Calculated properties

## MgHg2Be3S6 (Cm)
SevenNet-0 (machine-learned potential) results
volume per atom: 19.5 A^3/atom

## Mo3Nb3Pt2 (R32)
TM results
volume per atom: 16.2 A^3/atom

## chlorine monofluoride (P21/c), pressure: 6 GPa
rVV10 results
volume per atom: 14.8 A^3/atom

## SrMnSn (P4/nmm)
rVV10 results
volume per atom: 27.5 A^3/atom
lab value: volume = 27.89 Å³/atom (diffraction)

## RbMgAuS2 (Cmme)
r2SCAN+SOC results
volume per atom: 25.8 A^3/atom

## Li3TeH (Pm-3m)
LDA results
volume per atom: 13.6 A^3/atom

## Y4GaSi3 (Cm)
HSE06 results
volume per atom: 22.2 A^3/atom

## NiPtAl2 (P4/mmm), uniaxial strain ε = -1.6% along [001]
PBEsol results
volume per atom: 13.1 A^3/atom

## MgZnO2 (P-4m2)
BLYP results
volume per atom: 12.7 A^3/atom

## BeZn2S3 (Imm2), pressure: 6 GPa
PBEsol results
volume per atom: 16.4 A^3/atom

## NiAs-type BeTe (P63/mmc)
r²SCAN results
volume per atom: 19.4 A^3/atom

## RbCs2As (Fm-3m)
HSE06 results
volume per atom: 42.9 A^3/atom